MgZrAuZn (F-43m) by PET-OMat-S (machine-learned potential) → volume 18.4 Å³/atom
PtNi5 (P-6m2), -0.75% biaxial strain in the (0001) plane by HSE06 (remark: doubtful) → volume 12.4 Å³/atom
V4MoAl (P4/mmm) by r2SCAN → volume 13.9 Å³/atom
CdZnS2 (R3m) by MACE-MPA-0 (machine-learned potential) → volume 23.1 Å³/atom
strontium gallate (P2_1) by SevenNet-0+D3(BJ) (machine-learned potential) → volume 14.6 Å³/atom; vs measured: SrGa2O4 (P21/c): volume = 14.42 Å³/atom (diffraction)
K2AlF6 (P-3m1) by r2SCAN → volume 13.6 Å³/atom
NaLa2TaS2O4 (P1) by r2SCAN → volume 18.2 Å³/atom
cadmium cyanamide (I-42d), under biaxial strain of -0.75% in the (100) plane by PET-OMAD-S+D3(BJ) (machine-learned potential) → volume 15.9 Å³/atom; vs measured: unstrained CdCN2 (R-3m): volume = 13.10 Å³/atom (diffraction)
chalcopyrite CuGaS2 (I-42d), +0.75% biaxial strain in the (001) plane by HSE06 → volume 19.1 Å³/atom; vs measured: unstrained CuGaS2 (I-42d): volume = 18.72 Å³/atom (diffraction)
Mo2SnN (P6_3/mmc) by MACE-MPA-0 (machine-learned potential) → volume 15.4 Å³/atom
LiTiPdAl (F-43m) by r2SCAN → volume 14.4 Å³/atom
HfTiSi (P4/nmm), [110] axis strained uniaxially by +0.8% by TM → volume 16.9 Å³/atom